With HSE06, we obtain for a neutral vacant S site (VS) (site 1 of 2) in Zn3SSe2 in #156 (36-atom cell) a calculated largest eigenvalue gap in the neighborhood of the Fermi level of 2.231 eV and a calculated occupied-unoccupied gap of 2.231 eV. Calculations on In2CrMnO6 in P1 with HSE06 yield a calculated largest eigenvalue gap in the neighborhood of the Fermi level of 2.360 eV, a calculated occupied-unoccupied gap of 2.360 eV and a largest local magnetic moment (spin contribution) of 3.517 Bohr magnetons. Calculations on a neutral S vacancy (site 1 of 5) in Cd8S7Se in Pmm2 (32-atom cell) with CAM-B3LYP yield a calculated largest eigenvalue gap in the neighborhood of the Fermi level of 4.245 eV and a calculated occupied-unoccupied gap of 4.245 eV. With r²SCAN+D3(BJ)-ATM, we obtain for K incorporated on the Zr sublattice (KZr) in orthorhombic perovskite calcium zirconium oxide (1 in 8) a calculated largest eigenvalue gap in the neighborhood of the Fermi level of 2.967 eV and a calculated occupied-unoccupied gap of 1.146 eV. Calculations on In incorporated on the Al sublattice (InAl) (next to 2 As and 2 P) in Ga2AlP2As in #25 (1 in 4) with HSE06 yield a calculated largest eigenvalue gap in the neighborhood of the Fermi level of 1.995 eV and a calculated occupied-unoccupied gap of 1.995 eV. With PBEsol, we obtain for In2GaAl3Sb6 in #25 a calculated largest eigenvalue gap in the neighborhood of the Fermi level of 0.429 eV and a calculated occupied-unoccupied gap of 0.429 eV. Calculations on SrLu2O4 (strontium lutetium oxide) in #70 with r2SCAN yield a calculated largest eigenvalue gap in the neighborhood of the Fermi level of 3.767 eV and a calculated occupied-unoccupied gap of 3.767 eV. Calculations on La substituting for Y in YCu2BiO2Se2 in P4mm (1 in 4) with HSE06 yield a calculated largest eigenvalue gap in the neighborhood of the Fermi level of 1.333 eV and a calculated occupied-unoccupied gap of 1.333 eV. Calculations on Te substituting for Cl (site 1 of 2) in KNa2YCl6 in R3 (1 in 18) with HSE06 yield a calculated largest eigenvalue gap in the neighborhood of the Fermi level of 2.940 eV, a calculated occupied-unoccupied gap of 1.478 eV, a net μ_spin per cell of 1 Bohr magnetons and a largest local magnetic moment (spin contribution) of 0.649 Bohr magnetons. With PBEsol, we obtain for In substituting for Sn in SnWO5 in C2 (1 in 4) a calculated largest eigenvalue gap in the neighborhood of the Fermi level of 2.430 eV and a calculated occupied-unoccupied gap of 0.000 eV. Calculations on a neutral vacant I site (VI) (site 4 of 5) in AgHg2I5 in #1 (32-atom cell) with PBEsol yield a calculated largest eigenvalue gap in the neighborhood of the Fermi level of 0.538 eV and a calculated occupied-unoccupied gap of 0.000 eV. With PBEsol, we obtain for Cd substituting for Ag in AgAlS2 in P3m1 (1 in 9) a calculated largest eigenvalue gap in the neighborhood of the Fermi level of 1.624 eV and a calculated occupied-unoccupied gap of 0.000 eV. Experimentally, undoped AgAlS2 (I-42d) has a band gap of 3.13 eV (single crystal, room-temperature gap).